* Ti3CrFe4S8 in P-3m1, no. 164: LDA magnetic moment 0.73 μB/atom
* Sc4MgZnS8 in F-43m, neutral S vacancy (next to 1 Mg and 3 Sc), 28-atom cell: LDA calculated widest gap near the Fermi level 0.775 eV, calculated gap between filled and empty levels 0.000 eV
* Ba3HfTi2O9 in Cmm2, neutral O vacancy (next to 1 Hf and 1 Ti), 30-atom cell, from the pure elements: GGA-PBEsol formation energy 6.12 eV
* LiSn2As2, (11-20)-oriented film, about 8 Å thick: GGA-PBE work function 4.01 eV
* 2H-CuInO2 in P63/mmc: GGA-PBEsol lattice constant a 3.299 Å, lattice constant c 11.51 Å
* HfSSe, neutral Se vacancy in a sheet, 36-atom cell, from the pure elements: GGA-PBE formation energy 2.92 eV
* LaScTa2O8 in I-4, no. 82: GGA-PBEsol formation energy -3.22 eV/atom
* InHCl2 in P4/mmm, no. 123: GGA-PBEsol volume 24.5 Å³/atom
* ZrSn3Se8 in P-3m1, no. 164: r2SCAN+D3(BJ) electron effective mass 0.44 m_e
* hcp iridium in P6_3/mmc, no. 194, (11-20) surface, 4.1 Å film: MEAM (force field) surface energy 2.97 J/m2
* W2MoS5Se, Bi substituting for S (site 4 of 5) in a sheet, 1 in 15: WC (remark: doubtful) ionization potential 5.71 eV
* Hf3TiSe8, freestanding sheet: GGA-PBE electron affinity 5.23 eV
* WMoS3Se in Cm, no. 8, S-site Sb (site 5 of 6), 16.7% Sb: HSE (remark: doubtful) net spin moment of the cell 0.155 μB, largest spin moment on one atom 0.045 μB
* HfZr3O8 in Pmm2, no. 25, Zr-site Nb (site 1 of 2), 1 in 6: GGA-PBEsol lattice constant a 3.576 Å, lattice constant b 7.142 Å, lattice constant c 5.149 Å, mean distance from the doped site to its 4 nearest neighbours 2.002 Å, change in volume per atom -0.554 %
* delafossite silver aluminum oxide in R-3m, no. 166, (11-20) surface, 8.7 Å film: GGA-PBEsol ionization potential 5.34 eV
* AuSb2 in Pa-3: MACE-MPA-0 (machine-learned potential) volume 26.0 Å³/atom [measured: volume = 24.60 Å³/atom (diffraction)]